Calculated properties

| Crystal | Symmetry | Case | expt. | Theory | Remark | Result |
|---|---|---|---|---|---|---|
| tantalum palladium telluride TaPdTe4 | Cm, no. 8 | +1% isotropic strain within the (100) plane | - | DFT-LDA | - | density of states within about 0.2 eV of the Fermi level 0.555 states/eV per atom |
| C7H9N | C2/c, no. 15 | - | - | HSE06+BSE | - | binding energy of the lowest direct exciton 2.661 eV; energy of the lowest bright exciton 3.661 eV |
| Li-V-Ir-Al compound LiVIrAl | F-43m, no. 216 | - | - | PET-OMat-S+D3(BJ) (machine-learned potential) | - | bulk modulus 177 GPa |
| Mn-Fe-Pt-Ni compound MnFePtNi5 | Amm2, no. 38 | [100] axis strained uniaxially by +3% | - | hybrid DFT (HSE06) | - | magnetic moment 1.4 μB per atom |
| C2H6Zn | P21/c | at 8 GPa | - | DFT-LDA | - | hole mass (harmonic mean over directions) 1.236 m_e |
| rock-salt VN | Fm-3m, no. 225 | - | - | DFT (PBEsol) | - | density of states within about 0.2 eV of the Fermi level 0.791 states/eV per atom; mean Fermi velocity 4.595 10⁵ m/s |
| Mn-Cu-Al compound Mn4Cu3Al | Immm, no. 71 | P = 6 GPa | - | DFT (PBEsol) | - | density of states within about 0.2 eV of the Fermi level 0.814 states/eV per atom |
| silver zinc arsenide AgZnAs | P63mc, no. 186 | - | - | DFT (PBEsol) | - | lowest optical phonon at the zone centre (negative if imaginary) 28.53 cm⁻¹ |
| copper indium antimonide Cu2In3Sb2 | C2/m, no. 12 | - | - | PET-MAD-S 1.6 (machine-learned potential) | - | formation energy 0.1 eV per atom |
| Hg4Cd3STe6 | R3m, no. 160 | - | - | hybrid DFT (HSE06) | - | computed band gap 0.4 eV |
| anatase-type SnO2 | I41/amd, no. 141 | - | SnO2 (rutile, P42/mnm): highest zone-centre phonon 782 cm⁻¹ (single crystal, B2g) | DFT (PBEsol) | without LO-TO splitting | highest zone-center phonon 722 cm⁻¹ |
| thortveitite-type Mg2As2O7 | C2/m, no. 12 | [010] axis strained uniaxially by +1% | - | DFT (r2SCAN) | - | longest distance from O to its first shell of neighbours 1.714 Å; mean transverse strain -0.318 % |
| Mg3CdZn2Se6 | Cm | - | - | PET-MAD-S 1.6 (machine-learned potential) | - | shear modulus (Hill average) 20.20 GPa; Young's modulus (Hill average) 53.61 GPa; Poisson's ratio (Hill average) 0.327; longitudinal speed of sound in a polycrystal 4.282 km/s; transverse speed of sound in a polycrystal 2.171 km/s; elastic Debye temperature 246.1 K |
| cesium actinium sulfide CsAcS2 | P63/mmc, no. 194 | - | - | SevenNet-l3i5 (machine-learned potential) | - | bulk modulus 30 GPa |
| AsOF | Cc | - | - | HSE06+D3 | - | electron effective mass 0.84 electron masses |
| potassium plutonium chloride K2PuCl6 | C2/m, no. 12 | - | - | hybrid DFT (HSE06) | doubtful | electron effective mass 8.61 electron masses |
| titanium molybdenum magnesium carbide TiMoMgC | P63mc, no. 186 | - | - | hybrid DFT (HSE06) | without LO-TO splitting | highest zone-center phonon 684 cm⁻¹ |
| La-Pt-Pd-Ga compound LaPtPd2Ga2 | Cmmm, no. 65 | -2.4% isotropic strain within the (010) plane | - | DFT (r2SCAN) | - | lattice constant a 5.495 Å; lattice constant b 9.954 Å; lattice constant c 3.904 Å; density 10.67 g/cm³; mean distance to the nearest neighbour 2.646 Å; shortest distance from Ga to its first shell of neighbours 2.524 Å |
| Cr-Fe-Pt compound Cr3Fe2Pt | P3m1, no. 156 | - | - | DFT (PBEsol) | - | volume 12 Å³ per atom |
| AgGe2As3 | Imm2, no. 44 | - | - | mBEEF | - | density of states within about 0.2 eV of the Fermi level 0.131 states/eV per atom |
| C3H5NTe2 | P-1 | at 1 GPa | - | rVV10 | doubtful | hole mass (harmonic mean over directions) 1.294 m_e |
| LaAuGa2Al4 | P4/mmm | - | - | MACE-MPA-0 (machine-learned potential) | without LO-TO splitting | highest zone-center phonon 300 cm⁻¹ |
| reidite (ZrSiO4) | - | P = 12 GPa | - | DD-r2SCANH | - | computed smallest direct gap 7.176 eV; median energy of the optical transitions 12.83 eV |
| L12 Pt3Fe | Pm-3m, no. 221 | [111] axis strained uniaxially by -0.8% | unstrained Pt3Fe (Pm-3m): volume 14.42 Å³/atom (diffraction) | DFT (PBEsol) | not the ground state | volume 14 Å³ per atom |